Crystal	Symmetry	Case	Method	Remark	Result	lab value
manganese copper nitride	P-4m2	-	HSE12s	-	magnetic moment 0.0 μB per atom	-
orthorhombic LaScO3	Pnma	-0.8% biaxial strain in the (001) plane	r2SCAN	without LO-TO splitting	ω_max(Γ) 680 cm-1	-
ilmenite-type NaNbO3	R-3	+2% biaxial strain in the (0001) plane, other dimensions held	PBE0	-	computed minimum direct band gap 6.292 eV	unstrained NaNbO3 (Pbcm): smallest direct gap = 4.45 eV (295 K, spectroscopic ellipsometry)
La3Y2Si2O12	C2/m	-	BEEF-vdW	-	DOS within ~0.4 eV of EF 0.566 states/eV per atom	-